DFT results

Within r²SCAN+rVV10, NaSbF6 (space group Fm-3m, cubic) is found to have a formation enthalpy of -2.74 eV/atom. In experiments on it, the formation enthalpy is -2060 kJ/mol, or -2.669 eV/atom (298 K).

GaGeTe3 (space group R-3, rhombohedral) was studied in r²SCAN+rVV10, where its m_h* along the heaviest direction equals 1.61 m0, its VB1–VB2 splitting at the VBM equals 0.40 eV, its minimum energy separation to the next conduction band for states near the CBM equals 0.82 eV, its smallest separation ΔE_min to the next band for near-edge hole states equals 0.00 eV and its mean in-plane effective mass of electrons m_e* equals 0.40 m0.

NbO2(ClO2) (space group P21) was studied in DFT-PBEsol, where its crystallographic density D_x equals 3.62 g cm⁻³.

ZrGeTe4 (space group Cmc2_1, orthorhombic) was studied in r²SCAN+D4, where its cell volume per atom equals 30.4 A^3/atom. As measured, it has a volume of 29.04 Å³/atom (150 K, diffraction).

ZrTi2 (space group P6/mmm, hexagonal) was studied in DFT-PBEsol, where its calculated E_gap equals 0.00 eV.

CaAl2O4 (space group P2_1, monoclinic) was studied in DFT-r2SCAN, where its formation enthalpy equals -3.31 eV/atom. Experimentally, CaAl2O4 (P21/c) has a formation enthalpy of -2326.3 kJ/mol, or -3.4444 eV/atom (298.15 K).

Cu2ZnSnS4 (space group I-4) was studied in DFT-r2SCAN, where its crystallographic density D_x equals 4.60 g cm⁻³, its E_compound − E_competing phases equals 2 meV atom⁻¹ and its atomization energy per atom equals 3.62 eV/atom. Measurements on it find a density of 4.56 g/cm³ (kesterite).

Within DFT-r2SCAN, KZn2F5 (space group Cmmm, orthorhombic) is found to have a net magnetic moment μ of 0.00 μB per atom.

ThPo2 (space group Pnma, orthorhombic) was studied in DFT-r2SCAN, where its calculated direct band gap equals 0.27 eV.

AuIn (space group P6_3/mmc, hexagonal) was studied in DFT-r2SCAN, where its r2SCAN resistivity of a square wire of width 8 nm at room temperature equals 22.7 uOhm cm.

Within DFT-HSE06, Hg2In4SeS7 (space group R3m, rhombohedral) is found to have a calculated E_gap of 1.20 eV.

Within DFT-r2SCAN, Sb2O3 (space group R3m, rhombohedral) is found to have a crystallographic density D_x of 4.31 g cm⁻³ and an atomization energy per atom of 3.99 eV/atom. Experimentally, Sb2O3 (phase not stated) has a cohesive energy of 4.0547 eV per atom (0 K). Experimentally, Sb2O3 (valentinite, Pccn) has a density of 5.844 g/cm³ (X-ray).

Within DFT-r2SCAN, CaTiO3 (space group R3c, rhombohedral) is found to have a hydrostatic charge constant (d_h) of 28.0 pC/N, a minimum principal strain per unit electric field along the polar axis of -1.3 pC/N, a largest shear piezoelectric strain constant of 75.0 pC/N and a maximum thickness-shear mode (TSM) coupling k² of 36.3 %.

Within DFT-HSE06, Au3TaTe4 (space group P-43m, cubic) is found to have a calculated direct band gap of 1.95 eV.

CaSi2H4I2 (space group C2/m, monoclinic) was studied in rev-vdW-DF2, where its formation enthalpy equals -0.51 eV/atom.

Within DFT-PBEsol, MgPdCuBe (space group P4/nmm) is found to have a crystallographic density D_x of 6.63 g cm⁻³ and a DOS at E_F of 0.35 per eV per atom.

ThCr2Si2-type LuIr2Si2 was studied in r²SCAN, from the optical spectrum, where its conduction-electron plasma energy equals 4.59 eV.

BiTeCl (space group P6_3mc, hexagonal) was studied in DFT-HSE06, where its calculated direct band gap equals 1.75 eV. Experiment gives BiTeCl (P63mc) a band gap of 0.77 eV (an absorption edge that doping may raise slightly, at 5 K, by infrared transmission, on thin flakes).

Within DFT-r2SCAN, K2UTiO6 (space group Fm-3m) is found to have a net magnetic moment μ of 0.00 μB per atom.

Pb3MgO4 (space group P6_3/m, hexagonal) was studied in DFT-r2SCAN, where its cell volume per atom equals 21.4 A^3/atom.

LaZrN2 (space group Fd-3m, cubic) was studied in r²SCAN+rVV10, where its cell volume per atom equals 14.6 A^3/atom.

Within DFT-r2SCAN, Ba3La8CdSe16 (space group P-4, tetragonal) is found to have an electronic part of the relative permittivity (ε_el) of 7.78.

Within r²SCAN with independent particles and HSE06's gap, InGeTe3 (space group R-3) is found to have a photovoltaic efficiency limit for an absorber thickness of 50 nm of 16.0 %.

MnNiAs2 (space group P-3m1, trigonal) was studied in DFT-r2SCAN, where its net magnetic moment μ equals 0.00 μB per atom.

KNaSn2Br6 (space group R3) was studied in DFT-r2SCAN, where its formation enthalpy equals -1.24 eV/atom.

BaSi2B2O8 (space group Pnma, orthorhombic) was studied in DFT-r2SCAN, where its formation enthalpy equals -3.00 eV/atom.

CaFe2O4-type SrY2O4 was studied in DFT-HSE06, where its cell volume per atom equals 14.6 A^3/atom. In the lab, it shows a volume of 14.58 Å³/atom (diffraction).

MgGa(CN2)N (space group P3m1, trigonal) was studied in DFT-r2SCAN, where its DOS effective mass of electrons m_de equals 0.44 m0, its smallest principal value of the conduction-band effective mass tensor equals 0.26 m0, its m*_e along the heaviest axis equals 1.38 m0, its interband spacing to the next-higher band at the electron band edge equals 2.79 eV, its hole density-of-states effective mass equals 4.20 m0 and its minimum eigenvalue of the hole effective-mass tensor equals 2.33 m0.

Cs3Mn2GeCl9 (space group Amm2, orthorhombic) was studied in DFT-HSE06, where its calculated direct band gap equals 2.68 eV.

Na2ZnSiS4 (space group I-4, tetragonal) was studied in DFT-r2SCAN, where its highest piezoelectric coupling k² for thickness-longitudinal vibration equals 6.8 %, its e_33,max equals 0.60 C/m², its highest e31,f of a substrate-clamped film equals 1.59 C/m² and its hydrostatic charge constant (d_h) equals 0.0 pC/N.

Within DFT-r2SCAN, Ti3H7 (space group P-3m1, trigonal) is found to have a net magnetic moment μ of 0.00 μB per atom.

Within r²SCAN+rVV10, MoTeO5 (space group Ima2, orthorhombic) is found to have a crystallographic density D_x of 4.67 g cm⁻³, an E_compound − E_competing phases of 63 meV atom⁻¹ and an atomization energy per atom of 4.87 eV/atom.